We ran DFT-HSE06 on Ga7N2P2As3 (space group R3m) (+1.5% biaxial strain in the (0001) plane) and found that its volume is 19.2 Å³ per atom.
When CoC$_2$N$_2$S$_2$ (space group C2/m) (pressure: 0.5 GPa) is calculated with DFT (LDA) (remark: doubtful), the volume is 13.4 Å³ per atom. Experiment gives CoC2N2S2 (C2/m) at ambient pressure a volume of 16.72 Å³/atom (300 K, diffraction).
We ran DFT-PBEsol on Ru$_2$RhNiAl$_4$ (space group Pmm2) and found that its volume is 12.8 Å³ per atom.
When fluorite-type PtSn2 (space group Fm-3m) (+2.4% biaxial strain in the (110) plane) is calculated with DFT-HSE06, the volume is 23.1 Å³ per atom. Measurements on unstrained PtSn2 (Fm-3m) find a volume of 22.25 Å³/atom (diffraction).